First-principles data

Compound, experiment, Method, Volume [Å^3/atom]
half-Heusler LiGaSi, volume = 18.83 Å³/atom (diffraction), MACE-MPA-0+D3(BJ) (machine-learned potential), 16.1